Calculated properties

Task: estimate the r2SCAN meta-GGA result for Cd5S2Se3 (R3m) (-0.5% biaxial strain in the (0001) plane).
Answer: energy relative to the unstrained cell 0.380 meV/atom and mean in-plane stress, positive in tension -0.449 GPa

Task: estimate the r2SCAN+D3(BJ)-ATM result for rhombohedral NaIrS2 (R-3m, #166).
Answer: hole mass (harmonic mean over directions) 0.928 m_e

Q: What does PET-OMAD-S (machine-learned potential) give for tetragonal BaPtCuGe2 (I-4m2, #119)?
A: The volume is 20.5 Å³ per atom.

Q: What does PBEsol+SOC give for hexagonal Ni3In (P6_3/mmc, #194) (+1.5% biaxial strain in the (11-20) plane)?
A: The net moment is 0.13 μB per atom.

Q: What does LAK give for hexagonal CsZnAs (P-6m2, #187)?
A: The mean electron mass is 0.10 electron masses.

Q: What does r2SCAN meta-GGA give for hexagonal TaNb2N3 (P6_3mc, #186)?
A: The density of states within about 0.4 eV of the Fermi level is 0.291 states/eV per atom.

Q: What does r2SCAN meta-GGA give for ZrGeSb (P4/nmm) (+2% uniaxial strain along [001])?
A: The volume is 21.4 Å³ per atom.

Q: What does r2SCAN meta-GGA give for cubic RuPt3 (Pm-3m, #221)?
A: The density is 19.16 g/cm³, the mean distance to the nearest neighbour is 2.760 Å, the lattice constant a is 3.903 Å, the mean distance from Pt to its 12 nearest neighbours is 2.760 Å and the mean distance from Ru to its 12 nearest neighbours is 2.760 Å.

Q: What does HSE06 hybrid DFT give for η-Ti3N2?
A: The bulk modulus is 237 GPa.

Q: What does r2SCAN-L give for rhombohedral TiInSeS (R3m, #160)?
A: The volume is 22.3 Å³ per atom.

Q: What does r2SCAN meta-GGA give for orthorhombic Cu6Ag2Ge (Imm2, #44)?
A: The volume is 13.3 Å³ per atom.

Task: estimate the BEEF-vdW result for tetragonal RuSn2 (I4/mcm, #140) (+1% biaxial strain in the (110) plane).
Answer: density of states within about 0.2 eV of the Fermi level 0.701 states/eV per atom, energy relative to the unstrained cell 2.431 meV/atom and mean in-plane stress, positive in tension 1.933 GPa

Q: What does r2SCAN meta-GGA give for trigonal MgCdZn4S6 (P3m1, #156)?
A: The density is 3.891 g/cm³, the mean distance to the nearest neighbour is 2.358 Å, the lattice constant a is 3.889 Å, the lattice constant c is 19.25 Å and the mean distance from the S site to its 4 nearest neighbours is 2.391 Å.

Q: What does DFT (PBEsol) give for BaMg2InGa (Fmm2)?
A: The volume is 27.0 Å³ per atom.

Q: What does PET-MAD-S 1.6 (machine-learned potential) give for BaZnOTe (P3m1)?
A: The lowest optical phonon at the zone centre (negative if imaginary) is 68.79 cm⁻¹, the mean lattice thermal conductivity at 300 K is 2.999 W/(m K), the lattice thermal conductivity across the c axis at 300 K is 3.502 W/(m K), the lattice thermal conductivity along the c axis at 300 K is 1.992 W/(m K) and the mean lattice thermal conductivity at 300 K with a single isotope of each element is 3.027 W/(m K).

Q: What does DFT-LDA give for rhombohedral Lu2YAlO6 (R-3, #148)?
A: The energy of formation is -3.71 eV per atom.

Q: What does GFN1-xTB (tight binding) give for SnGe12Si3 (P3m1) (-3% biaxial strain in the (0001) plane)?
A: The energy relative to the unstrained cell is 19.79 meV/atom and the mean in-plane stress, positive in tension is -4.387 GPa.

Task: estimate the DFT-LDA result for tetragonal Mg2Zn2SeTe3 (P-4m2, #115).
Answer: energy of formation -0.65 eV per atom

Q: What does HSE06 hybrid DFT give for rhombohedral MgS (R3m, #160)?
A: The computed band gap is 4.54 eV.

Q: What does DFT (PBEsol) give for tetragonal InAl2P2N (I-4m2, #119)?
A: The energy of formation is -0.48 eV per atom.

Task: estimate the r2SCAN meta-GGA result for tetragonal AgAlSnTe4 (I-4, #82) (remark: doubtful).
Answer: mean electronic relative permittivity 9.334 and long-wavelength refractive index (mean over directions) 3.055

Q: What does HSE06 hybrid DFT give for orthorhombic TaW5 (Cmmm, #65) (-3.6% uniaxial strain along [001], other dimensions held)?
A: The computed band gap is 0.00 eV.

Q: What does DFT (PBEsol) give for tetragonal Li4In3Ga (P4/mmm, #123)?
A: The bulk modulus is 32 GPa.

Task: estimate the SevenNet-l3i5 (machine-learned potential) result for tetragonal TaMoW3 (I4mm, #107).
Answer: lowest optical phonon at the zone centre (negative if imaginary) 83.47 cm⁻¹

Task: estimate the SCC-DFTB (tight binding) result for hexagonal diamond Si (remark: without LO-TO splitting).
Answer: top optical phonon 509 cm⁻¹
Experiment gives Si (P63/mmc) a highest zone-centre phonon of 516 cm⁻¹ (4-layer polytype, powder, Raman at room temperature).

Task: estimate the SevenNet-l3i5 (machine-learned potential) result for monoclinic In2GaAlSbAs2P (Cm, #8).
Answer: shear modulus (Hill average) 24.90 GPa, Young's modulus (Hill average) 64.38 GPa, highest zone-centre vibration of the computed cell 332.7 cm⁻¹, energy of mixing from In2GaAlAs3P and In2GaAlSb3P in the Cm structure 16.74 meV/atom, Poisson's ratio (Hill average) 0.293 and Vickers hardness (empirical estimate) 3.759 GPa

Q: What does r2SCAN meta-GGA give for hexagonal InZrAg (P6_3/mmc, #194)?
A: The resistivity times mean free path, ρλ (along c) is 5.319 10⁻¹⁶ Ω m².

Task: estimate the r2SCAN meta-GGA result for monoclinic RbCsAg3AuP2 (Cm, #8).
Answer: volume 32.3 Å³ per atom

Q: What does r2SCAN meta-GGA give for monoclinic BaC2 (C2/c, #15)?
A: The computed smallest direct gap is 2.368 eV.

Q: What does MACE-MPA-0 (machine-learned potential) give for rhombohedral Sr2Au3Ge (R-3m, #166) (+1.5% biaxial strain in the (0001) plane)?
A: The volume is 23.7 Å³ per atom.

Task: estimate the DFT-LDA result for orthorhombic ZrRhNiCu (Pmmm, #47).
Answer: volume 13.4 Å³ per atom

Task: estimate the DFT (PBEsol) result for rhombohedral Ca3SiO5 (R3m, #160) (-0.5% uniaxial strain along [0001]).
Answer: volume 13.4 Å³ per atom
As measured, unstrained Ca3SiO5 (R3m) has a volume of 13.10 Å³/atom (diffraction).